ordered Ga0.25Al0.75N [Pm]; GW (G₀W₀@PBE); theoretical band gap: 5.0 eV [lab value: Ga0.25Al0.75N (alloy, wurtzite, P63mc): band gap = 5.25 eV (film, 300 K, deep-UV photoluminescence)]
La2O6PbZr [I-42m]; PBEsol; theoretical band gap: 1.3 eV
AlAuGa [F-43m], (001)-plane biaxial strain: +4.5%, cell clamped out of plane; SCAN; theoretical band gap: 0.0 eV
Ti2S3Te [R-3m], on the lattice of Sn2S3Te; PBEsol; theoretical band gap: 0.0 eV